Simulation summary

tetragonal KTlF4 (I4/mcm, tetragonal) was studied in SevenNet-0 (machine-learned potential), where its average volume per atom equals 16.5 Å³ per atom.
Within PBE+D4, a two-dimensional structure of LiBr is found to have an IP of 7.31 eV.
Within DFT (PBEsol), orthorhombic ordered Hf0.5Zr0.5Si2 (Pmma, orthorhombic) (ε_biax = +1% in the (010) plane, all other strains zero) is found to have an electronic density of states near the Fermi level (within about 0.4 eV) of 0.256 states/eV per atom.
CuNi2Sn (Fm-3m) was studied in DFT (PBE), where its average volume per atom equals 13.4 Å³ per atom. When it is measured, the volume is 13.05 Å³/atom (diffraction).
Within rSCAN, rhombohedral IrCo (R-3m, rhombohedral) is found to have a net magnetization of 0.00 μ_B/atom.
Within PET-MAD-S 1.6 (machine-learned potential), a two-dimensional structure of BN (uniaxial strain of -1.2% parallel to the shortest primitive vector) (remark: without LO-TO splitting) is found to have a highest-frequency Γ mode without LO–TO splitting of 1264 cm-1.
Within DFT (PBEsol), Pb6Se5Te (P-6m2) is found to have a lowest zone-centre optic mode frequency (negative when imaginary) of 17.65 cm-1.
trigonal B2NP (P3m1, trigonal) was studied in AM05, where its average volume per atom equals 8.7 Å³ per atom.
Within DFT (PBE), orthorhombic PdIn4 (Ccce, orthorhombic) is found to have a formation enthalpy of -0.20 eV atom⁻¹.
Within DFT (PBEsol), Ce2RuBiO6 (P4/mmm) (remark: doubtful) is found to have a net magnetization of 0.13 μ_B/atom.
Within MACE-MPA-0 (machine-learned potential), MgSO (R3) is found to have a formation enthalpy of -1.50 eV atom⁻¹.
orthorhombic Au2Ta2P3Cl3 (Amm2, orthorhombic) was studied in PET-OMat-S (machine-learned potential), where its formation enthalpy equals -0.46 eV atom⁻¹.
rhombohedral ordered Sn0.5Ge0.25Si0.25 (R3m, rhombohedral) was studied in SevenNet-l3i5 (machine-learned potential), where its average volume per atom equals 28.1 Å³ per atom.
Within PET-OMAD-S (machine-learned potential), orthorhombic ordered Cu3Al0.5Ga0.5 (Pmm2, orthorhombic) (remark: without LO-TO splitting) is found to have a highest-frequency Γ mode without LO–TO splitting of 296 cm-1.
tetragonal Sr2ZrRuO6 (I4/m, tetragonal) (+1.5% [100] uniaxial strain) was studied in DFT (PBE), where its cell parameter along the c axis equals 8.145 angstrom, its theoretical density equals 5.768 g/cm^3, its mean NN distance equals 2.137 angstrom, its shortest Zr nearest-neighbour distance equals 2.076 angstrom, its longest Zr–X distance (X = first-shell neighbor) equals 2.095 angstrom and its mean strain normal to the load axis equals -0.421 %.
Within PBE0, tetragonal YLuO3 (I4/mcm, tetragonal) is found to have a calculated VBM–CBM gap of 4.76 eV.
Within DFT (PBEsol), RbLiTa2O6 (R32) is found to have a directionally averaged hole effective mass (harmonic mean) of 1.876 m0.
rhombohedral ordered In0.4Al0.6Sb (R3m, rhombohedral) was studied in DFT (PBEsol), where its formation enthalpy equals -0.08 eV atom⁻¹.
A15 Cr3Ge (-2% [110] uniaxial strain) was studied in DFT (PBE), where its calculated VBM–CBM gap equals 0.00 eV. Measurements on unstrained Cr3Ge (A15, Pm-3n) find a band gap of 0 eV (a metal, no gap).
Within DFT (LDA), beta-Si3N4 (P63/m, hexagonal) is found to have a direction-averaged optical dielectric constant of 4.280. In experiments on it, the electronic permittivity is 4.
orthorhombic Co5Pd3Ga2Ge2 (Pmm2, orthorhombic) (pressure: 4.5 GPa) was studied in RPBE, where its electronic density of states near the Fermi level (within about 0.4 eV) equals 0.950 states/eV per atom, its spin polarization around the Fermi energy equals -40.62 % and its highest spin magnetic moment among all atomic sites equals 1.098 μB.
Within BLYP, cubic LuSe (F-43m, cubic) (remark: doubtful: it includes the strain energy of another functional's geometry) is found to have a formation enthalpy of -1.26 eV atom⁻¹.
Within rev-vdW-DF2, tetragonal WRuAl3 (I4mm, tetragonal) is found to have a calculated VBM–CBM gap of 0.00 eV.
orthorhombic Fe3Ni3AlSb (Amm2, orthorhombic) (under biaxial strain of +0.75% in the (001) plane) was studied in DFT (PBE), where its net magnetization equals 0.81 μ_B/atom.
Within hybrid DFT (HSE06), trigonal ordered Sc0.5Al0.5N (P3m1, trigonal) is found to have a calculated VBM–CBM gap of 4.39 eV.
Within DFT (r2SCAN), SnGeSi (P3m1) is found to have an a-axis length of 4.173 angstrom, a cell parameter along the c axis of 10.24 angstrom, a theoretical density of 4.717 g/cm^3, a mean NN distance of 2.516 angstrom, a shortest Ge nearest-neighbour distance of 2.409 angstrom and a longest Ge–X distance (X = first-shell neighbor) of 2.638 angstrom.
rhombohedral In2SbCl (R-3m, rhombohedral) (pressure: 2 GPa) was studied in DFT (PBE), where its electronic density of states near the Fermi level (within about 0.2 eV) equals 0.482 states/eV per atom.
Within PET-OMAD-S (machine-learned potential), rhombohedral Sn5Si9 (R3m, rhombohedral) is found to have a Voigt–Reuss–Hill shear modulus of 30.64 GPa and a Young's modulus (Voigt–Reuss–Hill average) of 79.31 GPa.
Within DFT (r2SCAN), tetragonal YAlGa2N4 (I-4, tetragonal) (+1.6% strain along [001], no Poisson relaxation) is found to have a mean NN distance of 1.980 angstrom, a shortest N nearest-neighbour distance of 1.925 angstrom and a longest N–X distance (X = first-shell neighbor) of 2.225 angstrom.
rocksalt ZnO was studied in DFT (PBE), where its Voigt–Reuss–Hill shear modulus equals 60.29 GPa, its Young's modulus (Voigt–Reuss–Hill average) equals 161.1 GPa, its c11 equals 215.4 GPa, its c12 equals 137.6 GPa and its c44 equals 80.89 GPa. Measurements on ZnO (P63mc) find a shear modulus of 44.2 GPa and a Young's modulus of 120 GPa (303 K).
Within DFT (PBE), trigonal Li2HfN2 (P-3m1, trigonal) is found to have an average volume per atom of 10.0 Å³ per atom.
trigonal CrTiNbN3 (P3m1, trigonal) (under biaxial strain of -1% in the (0001) plane) was studied in optB88-vdW, where its net magnetization equals 0.38 μ_B/atom.